{"formula": "CsLi5Bi2", "sg": "P3m1", "xc": "r2SCAN", "computed band gap [eV]": 0.2}
{"formula": "Pd4Cu5", "sg": "I4/mmm", "case": "(110) surface, 22.6 Å film", "xc": "BEEF-vdW", "remark": "doubtful: it includes the strain energy of another functional's geometry", "surface formation energy [J m-2]": 1.4}
{"formula": "Zr2ZnIn", "sg": "P4/mmm", "case": "(110) surface, 8.6 Å film", "xc": "PET-MAD-S 1.6 (machine-learned potential)", "surface formation energy [J m-2]": 1.6}
{"formula": "MgHg2Te3", "sg": "P3m1, no. 156", "case": "neutral vacant tellurium site (VTe) (site 1 of 6), vs. pure elements, 48 atoms/cell", "xc": "r²SCAN+D3(BJ)", "remark": "doubtful: it includes the strain energy of another functional's geometry", "energy of formation [eV]": 1.4}
{"formula": "In2Ga4Te5Se", "case": "neutral selenium-on-tellurium antisite (SeTe) (site 5 of 5) in a sheet, 36 atoms/cell", "xc": "HSEsol", "remark": "doubtful", "ionization potential [eV]": 5.6}
{"formula": "M-type GdTaO4", "case": "titanium-on-gadolinium substitution (TiGd), 1-in-4 replacement", "xc": "Hartree-Fock", "computed energy gap between occupied and unoccupied states [eV]": 13.51}
{"formula": "orthorhombic SiS2", "case": "bismuth-on-sulfur substitution (BiS), 1-in-32 replacement", "xc": "TASK", "total magnetic moment per cell [μ_B]": 1.02, "maximum spin magnetic moment on a single atom [μ_B]": 0.463}
{"formula": "SrRuGa", "case": "thin film exposing the (101) face, thickness t ≈ 8 Å (ordered-cell indices), Sn substitution at the outermost Ga sites", "xc": "MS-PBEl", "WF [eV]": 3.9}
{"formula": "Fe3Co3Ni(11-20) slab", "sg": "R3m, no. 160", "case": "thickness t = 4.9 Å", "xc": "r2SCAN", "WF [eV]": 4.2}
{"formula": "La2AuAl7", "sg": "P4mm, no. 99", "case": "lead-on-aluminum substitution (PbAl) (site 2 of 5), 1-in-28 replacement", "xc": "r²SCAN+SOC", "DOS near E_F (about ±0.4 eV) [states/eV per atom]": 0.377}
{"formula": "Mg2TiIr5B2", "sg": "P4/mbm, no. 127", "case": "tantalum-on-titanium substitution (TaTi), 1-in-4 replacement", "xc": "r²SCAN+SOC", "DOS near E_F (about ±0.4 eV) [states/eV per atom]": 0.184}
{"formula": "Li2O", "sg": "Pnma", "case": "(010) surface, 6.2 Å film", "observed": "bulk Li2O (Fm-3m): band gap 8.0 eV", "xc": "optB88-vdW", "computed band gap [eV]": 2.4}
{"formula": "BaMgSiS4", "sg": "P21/m", "case": "neutral S interstitial, 28-atom cell, from the pure elements", "xc": "r2SCAN", "energy of formation [eV]": 0.4}
{"formula": "fluorite-type PtSn2", "sg": "Fm-3m", "xc": "HSE12s+SOC", "computed band gap [eV]": 0.0}
{"formula": "TiNbCo6", "sg": "P-6m2", "case": "Sn substituting for Nb, 1 in 6", "xc": "optPBE-vdW", "DOS near E_F (about ±0.4 eV) [states/eV per atom]": 1.339}
{"formula": "ScAgTe2(100) slab", "sg": "P-42_1m, no. 113", "case": "thickness t = 13.4 Å", "xc": "r2SCAN", "ionization potential [eV]": 5.5}